compound, space group, system, theory, remark, bulk modulus [GPa], experiment
Sn3S2Se, P-3m1, -, r²SCAN, -, 56, -
cubic AgBr6CrK2, "Fm-3m, #225", -, PET-OMat-S (machine-learned potential), -, 25, -
orthorhombic Ni2PdPt2, "Imm2, #44", -, EAM (force field), -, 209, -
Co5Mo3, R32, -, PET-OMat-S (machine-learned potential), -, 216, -
rhombohedral La4O12Zr3, "R-3, #148", -, MACE-MPA-0 (machine-learned potential), -, 136, -
CdNiO2, R-3m, -, MACE-MPA-0 (machine-learned potential), -, 176, -
tetragonal AgAl9IrRu, "P4mm, #99", -, MACE-MPA-0 (machine-learned potential), -, 128, -
Hg2SSe, P-4m2, -, GGA-PBE, -, 46, -
Cu, -, -, GGA-PBEsol, doubtful, 179, bulk modulus = 137 GPa
CdZn4S4Se, R3m, -, Stillinger-Weber (force field), -, 81, -
Ir2PtCoSi4, Pm, -, SevenNet-l3i5 (machine-learned potential), -, 169, -
B2 AlSc, -, with the lattice vectors of ScPt, DFT-LDA, -, 115, -